Ba11Sb10 (Immm): theory against experiment

Volume: calculated: r2SCAN+rVV10 39.24 Å³/atom | expt.: 38.60 Å³/atom (diffraction)